Simulation summary

r²SCAN gives BaMgPt2O6 [P6_3/mcm] a magnetic moment of 0.0 Bohr magnetons per atom.

phonons alone in PBEsol, with the spins held in order, at 300 K predicts that Fe5Co4Al [R-3m] has an intrinsic (phonon-limited) resistivity ρ at 300 K of 4.97 μΩ cm and an electron MFP for e-ph scattering ℓ_e-ph(300 K) of 36.1 nm.

r²SCAN gives the (213) surface plane of LiVN2 [I-42d] (remark: may be polar) a surface energy of 1.9 J/m².

Boltzmann transport at a constant relaxation time (r2SCAN's bands fitted to HSE06's, with spin-orbit coupling) predicts that Pd5As2Se8 [C2/c] (temperature: 600, bands: hse06, doping: 19) has a thermoelectric power from the band structure alone for 10¹⁹ holes/cm³ at 600 K of 463 μV K⁻¹, a transport effective mass at a hole density of 10¹⁹ cm⁻³ and 600 K of 2.69 m_e, a p-type complexity factor N_v*K* at 600 K and p = 10¹⁹ cm⁻³ of 0.6, a peak thermoelectric power factor (PF) for holes at 600 K with a constant relaxation time of 10 fs of 9.2 μW/(cm K²), a (S²σ)_max for hole doping along the highest-PF axis (CRTA, τ = 10 fs, T = 600 K) of 15.0 μW/(cm K²) and a thermoelectric power factor (PF) anisotropy ratio, best/worst axis, with hole doping optimised for the best axis (T = 600 K) of 25.8.

r²SCAN gives the (10-12) surface plane of Sc2Hf3Si3C [P6_3/mcm] a vacuum work function of 4.0 eV.

r2SCAN+rVV10 predicts that the (201) surface plane of BiSnSe2 [P4/mmm] has a vacuum work function of 4.3 eV.

r²SCAN predicts that the (21-30) surface of Cs3TaO4 [P63mc] has an IP of 4.0 eV.

r2SCAN, from the optical spectrum predicts that SrCaNi2H6 [Fm-3m] has a conduction-electron plasma energy of 5.05 eV.

HSE gives B2AsP [Pna21] a computed band gap of 1.8 eV.

r2SCAN, from the Fermi surface predicts that Po2Te [P-3m1] has an average plasma frequency ω_p of 7.25 eV.

r²SCAN gives GaGe2 [I4_1/amd] a magnetic moment of 0.0 Bohr magnetons per atom.

r2SCAN+rVV10 gives ScSI [Pmmn] (temperature: 300) a highest directional κ_L at 300 K (r2SCAN+vdW) of 6.8 W m⁻¹ K⁻¹, a κ_L (avg., isotopically pure, 300 K, r2SCAN-BTE) of 4.22 W m⁻¹ K⁻¹, a relative weight of four-phonon processes in the scattering of heat-conducting phonons at 300 K (r2SCAN Boltzmann transport) of 14.0 %, a phonon mean free path at which the normalized cumulative κ_L reaches 0.5 (BTE with r2SCAN, T = 300 K) of 16.6 nm, a lattice thermal conductivity along the a axis at 300 K from the Boltzmann transport equation with r2SCAN of 6.82 W m⁻¹ K⁻¹ and a b-axis lattice thermal conductivity at 300 K from the Boltzmann transport equation with r2SCAN of 5.10 W m⁻¹ K⁻¹.

r²SCAN gives Sr3Ga2O6 [I4/mmm] a formation energy of -2.6 eV/atom.

HSE predicts that alpha-Bi2Ti4O11 has a κ_L along the highest-κ_L direction (BTE, HSE06, 300 K) of 3.24 W m⁻¹ K⁻¹.

r²SCAN gives AgGa2Si2As5 [C2] a volume per atom of 22 Å3/atom.

r2SCAN+rVV10 predicts that the (100) surface plane of downeyite (SeO2) has a surface energy of 0.5 J/m².

r2SCAN+rVV10 gives InGa4S5 [Pnnm] a formation energy of -0.7 eV/atom.

DD-RSH-CAM with spin-orbit coupling gives ZnGa2GeN4 [I-42m] a computed band gap of 3.4 eV. In experiments on ZnGa2GeN4 (alloy, P63mc), the band gap is 3.02 eV.

Meep, on r2SCAN with the gap of HSE06 predicts that Y2Ag6O2Br7Cl [P4mm] has a wire-grid PER at 193 nm of 47.1 dB and a transmission of the wire grid at 193 nm of 28 %.

r2SCAN+U predicts that K2Co2(SO4)3 [P2_1] has a calculated density of 3.27 g/cm^3 and a ΔE vs. competing phases of -5 meV per atom.

r²SCAN gives KCr3S3 [P6_3/m] a formation energy of -1.0 eV/atom.

r2SCAN with the gap of HSE06, with independent particles gives higher manganese silicide Mn4Si7 a thin-film extinction coefficient (k) at λ = 365 nm of 1.40 and a n_film(365 nm) of 3.84.

Boltzmann equation in PET-MAD, on a structure that the potential relaxed and DFT didn't predicts that Be3Ga2Ge3N8 [P-4] (temperature: 300) has a MLIP-BTE ratio of four-phonon to total scattering for heat-conducting modes at T = 300 K of 1.3 %, a phonon mean free path at 50% cumulative lattice thermal conductivity at 300 K (BTE, machine-learning potential) of 196.9 nm, a phonon thermal conductivity along a at 300 K from the BTE with MLIP force constants of 58.21 W m⁻¹ K⁻¹, a MLIP-BTE κ_l ∥ b at 300 K of 58.21 W m⁻¹ K⁻¹ and a lattice thermal conductivity along the c axis at 300 K (BTE, MLIP) of 59.45 W m⁻¹ K⁻¹.

r²SCAN gives K2PdH6 [Fm-3m] (carriers: electrons, per-atom: 0.1) a T_c at 0.1 e/atom electron doping (r2SCAN) of 0.8 K, a superconducting critical temperature T_c at an electron doping of 0.1 per atom (anisotropic theory, r2SCAN) of 1.0 K, an electron-phonon coupling strength calculated with r2SCAN for 0.1 added electrons per atom of 0.34 and an ω_log (r2SCAN, electron doping of 0.1 e/atom) of 77.3 meV.